{"compound": "orthorhombic Rh5Ti2Si", "space_group": "Pbam", "method": "optB88-vdW", "density of states within about 0.4 eV of the Fermi level [states/eV per atom]": 0.423}
{"compound": "rhombohedral In4Pd3Pt", "space_group": "R3", "system": "Co replacing Pd, 1/12 substitution", "method": "DFT-r2SCAN", "lattice constant a [Å]": 7.402, "lattice constant c [Å]": 9.024, "mean distance from the doped site to its 13 nearest neighbours [Å]": 2.976, "change in volume per atom [%]": -0.236}
{"compound": "trigonal NbTi4ZrN6", "space_group": "P3m1", "system": "neutral missing N atom (site 4 of 6), relative to the pure elements, supercell of 48 atoms", "method": "DFT-r2SCAN", "remark": "doubtful: the cells may differ in a second way, such as a distortion that only some of them made, so their differences needn't come from the stated change", "defect formation energy [eV]": 2.92}
{"compound": "orthorhombic Al3MgEu", "space_group": "F222", "method": "DFT-PBEsol", "density of states within about 0.4 eV of the Fermi level [states/eV per atom]": 1.424, "spin polarisation near the Fermi level [%]": 79.53, "shear modulus (Hill average) [GPa]": 38.96, "Young's modulus (Hill average) [GPa]": 94.71, "largest spin moment on one atom [μB]": 6.818, "Poisson's ratio (Hill average)": 0.215}
{"compound": "trigonal SnAgCsCl6", "space_group": "P312", "method": "DFT-PBEsol", "remark": "without LO-TO splitting", "top optical phonon [cm-1]": 289}
{"compound": "orthorhombic Cr3C2 (trichromium dicarbide)", "space_group": "Cmcm", "system": "Sn replacing Cr (site 1 of 2), 1/18 substitution", "method": "DFT (LDA)", "density of states within about 0.4 eV of the Fermi level [states/eV per atom]": 0.773}
{"compound": "triclinic LiTaO3 (lithium metatantalate)", "space_group": "P-1", "system": "S replacing O (site 2 of 3), 1/18 substitution", "experiment": "undoped LiTaO3 (R3c): band gap 4.8 eV (powder, UV-vis diffuse reflectance)", "method": "r2SCAN0", "computed widest gap near the Fermi level [eV]": 5.775, "computed gap between filled and empty levels [eV]": 5.775}
{"compound": "InGaAl3P5", "space_group": "P1", "system": "Ge substituting for Al (site 2 of 3), 1 in 12", "method": "optB88-vdW", "remark": "doubtful: it includes the strain energy of another functional's geometry", "substitution energy [eV]": 2.31}
{"compound": "tetragonal GaZn2LiSe4", "space_group": "I-42m", "system": "Sn replacing Ga, 1/4 substitution", "method": "DFT (LDA)", "remark": "doubtful", "net spin moment of the cell [μB]": 0.000, "largest spin moment on one atom [μB]": 0.000}
{"compound": "rhombohedral Ga4N3P(11-20) surface", "space_group": "R3m", "system": "film thickness 8.3 Å", "method": "r2SCAN+SOC", "remark": "doubtful: it includes the strain energy of another functional's geometry", "surface energy [J/m2]": 0.92}
{"compound": "tetragonal Au4Ca5Ge(1 1 0) surface", "space_group": "P4/mmm", "system": "film thickness 5.0 Å", "method": "DFT-HSE06", "remark": "doubtful", "density of states within about 0.2 eV of the Fermi level [states/eV per atom]": 0.427}
{"compound": "monoclinic FeC6N6H8O2", "space_group": "C2/m", "system": "F replacing O, 1/4 substitution", "method": "HISS", "remark": "doubtful", "computed widest gap near the Fermi level [eV]": 1.187}
{"compound": "tetragonal Zn8Hf", "space_group": "I4/mmm", "system": "neutral missing Zn atom (next to 2 Hf and 10 Zn), supercell of 27 atoms", "method": "DFT-PBEsol", "density of states within about 0.4 eV of the Fermi level [states/eV per atom]": 0.347}
{"compound": "orthorhombic In2Pt5(1 1 0) surface", "space_group": "Cccm", "system": "film thickness 11.9 Å", "method": "r2SCAN+SOC", "work function [eV]": 4.85}
{"compound": "monoclinic AlAg2La8(0 1 0) surface", "space_group": "C2/m", "system": "film thickness 7.7 Å", "method": "BLYP", "remark": "doubtful: the cells may differ in a second way, such as a distortion that only some of them made, so their differences needn't come from the stated change", "work function [eV]": 1.68}
{"compound": "rhombohedral Cd6S5Se", "space_group": "R3", "system": "Ga replacing Cd (site 1 of 4), 1/12 substitution", "method": "DFT-HSE06", "computed widest gap near the Fermi level [eV]": 1.671, "computed gap between filled and empty levels [eV]": 0.000}
{"compound": "tetragonal PbSn3", "space_group": "I-42d", "method": "MS2", "density of states within about 0.4 eV of the Fermi level [states/eV per atom]": 0.497, "energy of mixing from Sn and Pb in the I41/amd structure [meV/atom]": 11.56}
{"compound": "tetragonal BiZrY(1 0 0) surface", "space_group": "I4/mmm", "system": "film thickness 8.5 Å", "method": "r2SCAN+SOC", "remark": "doubtful: it includes the strain energy of another functional's geometry", "surface energy [J/m2]": 1.28}
{"compound": "PbAl2ZrO6", "space_group": "P-3m1", "method": "HSEsol", "computed smallest direct gap [eV]": 2.416}
{"compound": "tetragonal GaZnPt12Ti2", "space_group": "I4/mmm", "method": "MS-B86bl", "density of states within about 0.4 eV of the Fermi level [states/eV per atom]": 0.523}
{"compound": "monoclinic AlNbO4", "space_group": "C2/m", "system": "Hf substituting for Al, 1 in 6", "method": "DFT-r2SCAN", "net spin moment of the cell [μB]": 1}
{"compound": "hexagonal Nb4C2SiGe", "space_group": "P-6m2", "system": "N replacing C, 1/8 substitution", "method": "DFT-PBEsol", "density of states within about 0.4 eV of the Fermi level [states/eV per atom]": 0.398}
{"compound": "orthorhombic AgC4N3 (silver(I) tricyanomethanide)", "space_group": "Ima2", "experiment": "a = 8.008, b = 10.072, c = 6.228 Å (single crystal, 250 K, single-crystal X-ray diffraction, on the paper's own axes)", "method": "r2SCAN+D3(BJ)", "remark": "doubtful", "lattice constant b [Å]": 9.578}
{"compound": "CrMnO4", "space_group": "Cmcm", "system": "Sc substituting for Cr, 1 in 6", "method": "DFT-r2SCAN", "remark": "not the ground state", "net spin moment of the cell [μB]": 27, "largest spin moment on one atom [μB]": 3.703}